Benchmark for ThCr2B6 (Immm)

Volume. Calculations give 9.277 Å³/atom with PBEsol, 9.489 Å³/atom with SevenNet-l3i5 (machine-learned potential) and 9.43 Å³/atom with r2SCAN. Experiment gives 9.67 Å³/atom (diffraction).